Computed values

## La4Ti3O12 (space group R-3)
HSE results
volume: 12.2 Å³/atom
experiment: volume = 12.33 Å³/atom (diffraction)

## Zn2TaN3 (space group Imm2)
HSE results
volume: 12.6 Å³/atom